AcIBr2 (Cmcm, no. 63) | r2SCAN+rVV10 | atomic volume 33.9 Å3/atom
K2BaNpO5 (Immm, no. 71) | r2SCAN+U | atomic volume 18.2 Å3/atom
Ca2ZnAsP (Cmc21) | r2SCAN | atomic volume 22.7 Å3/atom
C30H18N4 (P-1, no. 2) | r2SCAN+rVV10 | atomic volume 9.8 Å3/atom; vs measured: volume 10.63 Å³/atom (295 K, diffraction)
Ba2Mn2F11 (P3_2, no. 145) | r2SCAN+U | atomic volume 14.7 Å3/atom
AgNpBr5 (C2/c, no. 15) | r2SCAN+rVV10 | atomic volume 33.1 Å3/atom
Na2TlSbBr6 (R3, no. 146) | r2SCAN+rVV10 | atomic volume 32.5 Å3/atom
CmAsS (P2_1/m, no. 11) | r2SCAN | atomic volume 21.9 Å3/atom
Rb2LiSrBr5 (Cmc2_1, no. 36) | r2SCAN+rVV10 | atomic volume 33.5 Å3/atom
Pd4ZnAl3 (R-3m, no. 166) | r2SCAN | atomic volume 14.1 Å3/atom
Li2HgP4O12 (P2_1/c, no. 14) | r2SCAN | atomic volume 11.9 Å3/atom; vs measured: volume 11.84 Å³/atom (diffraction)
Na3Li3MgI8 (R-3m, no. 166) | r2SCAN+rVV10 | atomic volume 31.0 Å3/atom